Formula & Space group & System & Method & Remark & Volume [Å³ per atom] & measured \\
\hline
Ba2BiVO6 & No. 87 & - & PBE & - & 15 & - \\
InBN2 & No. 156 & - & MACE-MPA-0 (machine-learned potential) & - & 10 & - \\
ZrTiO4 (zirconium titanate) & No. 115 & P = 2 GPa & rigid-ion Morse (force field) & - & 11 & - \\
InGa2AlSe6 & No. 146 & (0001)-plane biaxial strain: +2.4% & PBEsol & - & 23 & - \\
Ge2SbAlTe5 & No. 156 & - & LDA & - & 27 & - \\
InAl2N3 & No. 36 & (001)-plane biaxial strain: -1% & r2SCAN & - & 12 & - \\
Rb2CrVF10 & No. 26 & - & PBE+U & - & 17 & - \\
SiC & P3m1 & -3% biaxial strain in the (10-10) plane & PBE & - & 10 & unstrained SiC (24-layer polytype, R3m): volume = 10.37 Å³/atom (diffraction) \\
ZrSi3C2Ge2 & No. 156 & - & PBEsol & - & 15 & - \\
orthorhombic perovskite barium zirconium trisulfide & - & (010)-plane biaxial strain: +1.5% & CHGNet 0.3.0+D3(BJ) (machine-learned potential) & - & 25 & - \\
Ni3Pd & No. 187 & - & EAM (force field) & - & 12 & - \\
Fe7CoNi6 & No. 123 & - & MEAM (force field) & - & 11 & - \\
Pb2AsTaO6 & Pmm2 & - & PBE & - & 15 & - \\
SnMgO2 & No. 99 & - & LDA & - & 17 & - \\
Ti3W2VN6 & Amm2 & at 4 GPa & PBE & - & 10 & - \\
In3Sb2As & No. 21 & - & LDA & - & 32 & - \\
PtO & P42/mmc & - & PET-MAD-S 1.6+D3(BJ) (machine-learned potential) & - & 13 & volume = 12.34 Å³/atom (diffraction) \\
TaVN2 & No. 123 & - & PBE & not the ground state & 10 & - \\
NbNi3 & No. 59 & - & r2SCAN & - & 12 & volume = 12.44 Å³/atom (diffraction) \\
Li2F & No. 164 & - & PET-OMat-S (machine-learned potential) & - & 12 & - \\
BaSi (barium monosilicide) & No. 63 & P = 1.5 GPa & PBEsol & - & 29 & BaSi (Cmcm) at ambient pressure: volume = 30.97 Å³/atom (diffraction) \\
HgTe & F-43m & - & Stillinger-Weber (force field) & - & 34 & volume = 33.70 Å³/atom (diffraction) \\
Cd5S3SeTe & No. 160 & - & Stillinger-Weber (force field) & - & 27 & - \\
ilmenite-type magnesium metasilicate & - & (0001)-plane biaxial strain: +3% & PBE & - & 9 & unstrained MgSiO3 (R-3): volume = 8.75 Å³/atom (diffraction) \\
BeMnFeNi & No. 1 & - & PBE & - & 10 & - \\
PdNi & No. 59 & FM ordering & LDA & - & 12 & - \\
rock-salt PbSe & Fm-3m & - & GFN1-xTB (tight binding) & - & 26 & volume = 28.45 Å³/atom (120 K, diffraction) \\
Pb2HfTiO6 & P4/mmm & at 20 GPa & MACE-MPA-0 (machine-learned potential) & - & 12 & - \\
sodalite-type magnesia & - & - & LDA & - & 14 & MgO (Fm-3m): volume = 9.31 Å³/atom (296 K, diffraction) \\
In2AlAs2Sb & No. 44 & (010)-plane biaxial strain: +2.4% & PET-OMat-S (machine-learned potential) & - & 31 & - \\
β-InSe & P63/mmc & - & PBE+D3 & - & 30 & - \\
CaSnO3 (calcium tin oxide) & No. 99 & - & rigid-ion Morse (force field) & - & 13 & CaSnO3 (Pm-3m): volume = 10.97 Å³/atom (diffraction) \\